First-principles data

* hexagonal TaMoRu3Pt3 in No. 187: PET-OMAD-S (machine-learned potential) elastic stiffness constant C44 129.4 GPa, Hill-averaged Poisson ratio 0.299, aggregate compressional wave velocity VP 5.324 km/s, transverse acoustic velocity vT in polycrystalline form 2.851 km/s, Debye temperature from elastic wave velocities 389.0 K
* tetragonal CuIn2PSe2 in No. 119: PET-OMat-S (machine-learned potential) elastic stiffness constant C44 33.26 GPa, Hill-averaged Poisson ratio 0.308, aggregate compressional wave velocity VP 4.109 km/s, transverse acoustic velocity vT in polycrystalline form 2.166 km/s, Debye temperature from elastic wave velocities 244.3 K
* rhombohedral Zr2InAs in No. 160: PET-OMAD-S (machine-learned potential) elastic stiffness constant C44 70.61 GPa, Hill-averaged Poisson ratio 0.303, aggregate compressional wave velocity VP 4.645 km/s, transverse acoustic velocity vT in polycrystalline form 2.468 km/s, Debye temperature from elastic wave velocities 293.9 K
* YAlGa in P-6m2: PET-OMat-S (machine-learned potential) elastic stiffness constant C44 70.55 GPa, Hill-averaged Poisson ratio 0.237, aggregate compressional wave velocity VP 5.026 km/s, transverse acoustic velocity vT in polycrystalline form 2.949 km/s, Debye temperature from elastic wave velocities 354.1 K
* HgCd5S4Te2 in R3: PET-MAD-S 1.6+D3(BJ) (machine-learned potential) elastic stiffness constant C44 11.25 GPa, Hill-averaged Poisson ratio 0.376, aggregate compressional wave velocity VP 3.490 km/s, transverse acoustic velocity vT in polycrystalline form 1.557 km/s, Debye temperature from elastic wave velocities 172.2 K
* tetragonal Sc3Pt2In in No. 123: MACE-MPA-0 (machine-learned potential) elastic stiffness constant C44 51.42 GPa, Hill-averaged Poisson ratio 0.334, aggregate compressional wave velocity VP 4.009 km/s, transverse acoustic velocity vT in polycrystalline form 2.000 km/s, Debye temperature from elastic wave velocities 248.0 K
* trigonal Ba3S2Te in No. 164: PET-OMAD-S (machine-learned potential) elastic stiffness constant C44 31.27 GPa, Hill-averaged Poisson ratio 0.265, aggregate compressional wave velocity VP 3.777 km/s, transverse acoustic velocity vT in polycrystalline form 2.136 km/s, Debye temperature from elastic wave velocities 216.4 K
* tetragonal TiNbCu2 in No. 123: PET-OMAD-S (machine-learned potential) elastic stiffness constant C44 95.04 GPa, Hill-averaged Poisson ratio 0.347, aggregate compressional wave velocity VP 5.202 km/s, transverse acoustic velocity vT in polycrystalline form 2.519 km/s, Debye temperature from elastic wave velocities 349.5 K
* tetragonal La2RuAgC in No. 123: SevenNet-0 (machine-learned potential) elastic stiffness constant C44 4.54 GPa, Hill-averaged Poisson ratio 0.405, aggregate compressional wave velocity VP 3.778 km/s, transverse acoustic velocity vT in polycrystalline form 1.507 km/s, Debye temperature from elastic wave velocities 179.6 K
* tetragonal Ti4TaCu3 in No. 123: DFT (PBEsol) elastic stiffness constant C44 60.17 GPa, Hill-averaged Poisson ratio 0.393, aggregate compressional wave velocity VP 4.846 km/s, transverse acoustic velocity vT in polycrystalline form 2.037 km/s, Debye temperature from elastic wave velocities 280.4 K
* tetragonal ScHfZn4 in No. 123: PET-MAD-S 1.6 (machine-learned potential) elastic stiffness constant C44 62.62 GPa, Hill-averaged Poisson ratio 0.273, aggregate compressional wave velocity VP 4.302 km/s, transverse acoustic velocity vT in polycrystalline form 2.403 km/s, Debye temperature from elastic wave velocities 312.1 K
* tetragonal NiCuIn4 in No. 123: PET-OMat-S (machine-learned potential) elastic stiffness constant C44 26.76 GPa, Hill-averaged Poisson ratio 0.301, aggregate compressional wave velocity VP 3.572 km/s, transverse acoustic velocity vT in polycrystalline form 1.907 km/s, Debye temperature from elastic wave velocities 230.7 K
* hexagonal TaZrCN in No. 186: MACE-MPA-0 (machine-learned potential) elastic stiffness constant C44 89.90 GPa, Hill-averaged Poisson ratio 0.306, aggregate compressional wave velocity VP 6.451 km/s, transverse acoustic velocity vT in polycrystalline form 3.410 km/s, Debye temperature from elastic wave velocities 500.4 K
* cubic La3Al in No. 221: DFT (PBEsol) elastic stiffness constant C44 29.10 GPa, Hill-averaged Poisson ratio 0.276, aggregate compressional wave velocity VP 3.420 km/s, transverse acoustic velocity vT in polycrystalline form 1.901 km/s, Debye temperature from elastic wave velocities 204.7 K [expt.: Debye temperature 160 K (single crystal, calorimetric, T^3 term of the low-temperature heat capacity in 5 T)]
* tetragonal MoPt2Zn in No. 123: PET-OMat-S (machine-learned potential) elastic stiffness constant C44 92.76 GPa, Hill-averaged Poisson ratio 0.315, aggregate compressional wave velocity VP 4.587 km/s, transverse acoustic velocity vT in polycrystalline form 2.383 km/s, Debye temperature from elastic wave velocities 321.7 K
* rhombohedral ordered In0.5Ga0.5F3 in No. 148: PET-MAD-S 1.6 (machine-learned potential) elastic stiffness constant C44 53.03 GPa, Hill-averaged Poisson ratio 0.122, aggregate compressional wave velocity VP 4.034 km/s, transverse acoustic velocity vT in polycrystalline form 2.646 km/s, Debye temperature from elastic wave velocities 368.2 K